lanthanum tantalate (LaTaO₄) (I4̄m2) by PET-MAD-S 1.6 (machine-learned potential) => volume 16 Å³/atom [experiment: LaTaO4 (Cmc21): volume = 13.63 Å³/atom (diffraction)]
Ge4SeS3 (Cm) by PBE => ρ 4.486 g/cc, average nearest-neighbor distance ⟨dNN⟩ 2.555 Å